Simulation summary

Compound	Symmetry	Case	Functional	Result	experiment
Zr2MnZn	P4/mmm	P = 7.5 GPa	PET-OMat-S (machine-learned potential)	average volume per atom 16 Å^3/atom	-
pyrite-type tin dioxide	-	+1.12% shear, axes [110] and [001]	DFT-r2SCAN	calculated minimum vertical band gap 1.619 eV	unstrained SnO2 (rutile, P42/mnm): band gap 3.8 eV (powder, UV-vis-NIR diffuse reflectance)